First-principles data

At the r2SCAN+D4 level, BrOY (I4/mmm) shows an average volume per atom of 23.2 Å3/atom.
According to r²SCAN, LuCmO3 (Pnma) has an average volume per atom of 14.1 Å3/atom.
According to r²SCAN, Ni2ScSn2Zr (R3m) has an average volume per atom of 19.2 Å3/atom.
According to r2SCAN+U, Li3Co2VO6 (C2) has an average volume per atom of 8.9 Å3/atom.
According to r²SCAN, SmPt4In (F-43m) has an average volume per atom of 18.5 Å3/atom.
At the r²SCAN level, Gd2MgTe4 (Imma) shows an average volume per atom of 33.0 Å3/atom.
At the GGA-PBE level, Cs2CrO4 (C2/m) shows an average volume per atom of 22.9 Å3/atom. Experiment gives Cs2CrO4 (Pnma) a volume of 20.71 Å³/atom (diffraction).
At the r²SCAN level, K2Mn2O6Re (C2/m) shows an average volume per atom of 13.8 Å3/atom.
According to r²SCAN, CsTl2TaS4 (I-42m) has an average volume per atom of 31.9 Å3/atom.
According to GGA-PBE, Mo4N4Ta5W3 (P4mm) has an average volume per atom of 13.5 Å3/atom.
At the r²SCAN level, CuPbRh2 (Fm-3m) shows an average volume per atom of 15.3 Å3/atom.
At the r²SCAN level, double perovskite NiO6RuY2 shows an average volume per atom of 11.2 Å3/atom.
At the HSE level, O3PbPt (P63) shows an average volume per atom of 16.2 Å3/atom.
According to r²SCAN, CoMnS2 (P-3m1) has an average volume per atom of 15.8 Å3/atom.
At the r2SCAN+U level, CrO (C2) shows an average volume per atom of 10.9 Å3/atom.
At the r2SCAN+rVV10 level, I8MoNb (Ccc2) shows an average volume per atom of 37.3 Å3/atom.
According to r²SCAN, InAl4Sb5 (I-4) has an average volume per atom of 30.5 Å3/atom.
At the r²SCAN level, Ba2O6SrU (R-3) shows an average volume per atom of 17.4 Å3/atom.
At the r²SCAN level, Ca2N2Sr (Pbcn) shows an average volume per atom of 18.5 Å3/atom.
According to r2SCAN+rVV10, Ca3Fe2O5Br2 (Imm2) has an average volume per atom of 15.5 Å3/atom.
According to r²SCAN, AgCl4Cu3 (C2/m) has an average volume per atom of 22.2 Å3/atom.
At the r²SCAN level, CaMnNi2P2 (P-3m1) shows an average volume per atom of 14.7 Å3/atom.
According to r2SCAN+D4, GeSbTe (P3m1) has an average volume per atom of 29.1 Å3/atom.
At the GGA-PBE level, CePdGa6 (P4/mmm) shows an average volume per atom of 19.1 Å3/atom.
According to HSE, F6LuRb2Tl (P21) has an average volume per atom of 21.8 Å3/atom.
At the r2SCAN+D4 level, Ag2BiI3Te (Cm) shows an average volume per atom of 36.9 Å3/atom.
According to GGA-PBE, Ca5Hg3 (I4/mcm) has an average volume per atom of 31.4 Å3/atom. In the lab, Ca5Hg3 (I4/mcm) shows a volume of 30.81 Å³/atom (diffraction).
According to optB86b-vdW, TeBr (C2/m) has an average volume per atom of 32.8 Å3/atom.
According to r²SCAN, FeHf2Re3 (P63/mmc) has an average volume per atom of 16.5 Å3/atom.
According to GGA-PBE, P2PtRb2 (Cmcm) has an average volume per atom of 30.0 Å3/atom.
At the HSE level, LiO2Y (R-3m) shows an average volume per atom of 12.2 Å3/atom. Measurements on LiO2Y (P21/c) find a volume of 12.87 Å³/atom (diffraction).
According to r2SCAN+rVV10, As2SrZn2 (P-3m1) has an average volume per atom of 22.1 Å3/atom.